Calculated properties

PBE+D3(BJ) gives GaAuS₂ in P-6m2 (remark: doubtful) a cell volume per atom of 23 Å^3/atom.
PET-OMAD-S (machine-learned potential) gives β′-AgMg a polycrystalline longitudinal sound velocity of 4.074 km/s, a vt (polycrystal) of 2.089 km/s and a θD^el of 267.6 K.
vdW-DF predicts that As₄SeS in P-3m1 has a near-Fermi-level density of states (DOS, window half-width ≈ 0.4 eV) of 0.428 states/eV per atom.
r2SCAN predicts that Mo₅Ti₃N₈ in Pmm2 (+1.5% uniaxial deformation along [001]) has a calculated bandgap of 0.0 eV.
PET-OMat-S (machine-learned potential) predicts that Pd₂Ge in Pnma (remark: doubtful: it relaxed to a cell whose proportions differ from the given one's by over 8%) has a cell volume per atom of 16 Å^3/atom.
SevenNet-0 (machine-learned potential) gives HfSiC2 in P63mc a shear modulus (VRH average) of 68.30 GPa, a polycrystalline Young's modulus (Hill) of 183.2 GPa, an elastic modulus C11 of 313.1 GPa, an elastic modulus C12 of 146.3 GPa, an elastic modulus C13 of 145.8 GPa and an elastic modulus C33 of 244.4 GPa.
MACE-MPA-0 (machine-learned potential) gives Zn₈S₇Se in P3m1 a formation energy per atom of -0.8 eV atom⁻¹.
LAK gives Zr₂CaBaO₆ in P4/mmm an average electron effective mass of 0.54 m0.
LDA gives TaSiC₂ in P3m1 (-4.5% [11-20] uniaxial strain, lateral dimensions fixed) a near-Fermi-level density of states (DOS, window half-width ≈ 0.4 eV) of 0.358 states/eV per atom and a uniaxial stress (tension positive) of -19.56 GPa.
revTPSS predicts that InB₄Sb₅ in R3m has a calculated bandgap of 0.0 eV.
PBEsol gives wurtzite GaN in P63mc (+2.4% biaxial strain in the (11-20) plane) a minimum optical phonon frequency ω_min at the Γ point (imaginary modes negative) of 135.5 cm-1, an average high-frequency dielectric constant of 6.154 and a static refractive index n(0) averaged over directions of 2.481. In the lab, unstrained GaN (P63mc) shows an electronic permittivity of 5.35. In the lab, unstrained GaN (hexagonal, P63mc) shows a refractive index of 2.4.
PBEsol gives SnO₂ in C2 (+2% equibiaxial strain in (001), other strain components zero) an average electron effective mass of 0.55 m0. In the lab, unstrained SnO2 (P42/mnm) shows an electron mass of 0.3 m_e (density-of-states).
MACE-MPA-0 (machine-learned potential) predicts that AuZn3 in Pm-3m has a formation energy per atom of -0.1 eV atom⁻¹. As measured, AuZn3 (Pm-3n) has a formation enthalpy of -0.243 eV/atom (298 K).
PET-OMat-S (machine-learned potential) predicts that BiHg₂Cl in R3m has a cell volume per atom of 39 Å^3/atom.
SevenNet-l3i5 (machine-learned potential) predicts that Rh₅Gd in P6/mmm has a cell volume per atom of 17 Å^3/atom. As measured, it has a volume of 16.60 Å³/atom (diffraction).
PBEsol predicts that a freestanding sheet of ZrNCl (uniaxial strain of -0.75% in the sheet plane, transverse to the shortest primitive vector) has a strain energy Es of 0.480 meV/atom and an in-plane uniaxial stress (+ tensile, − compressive) of -0.959 N/m.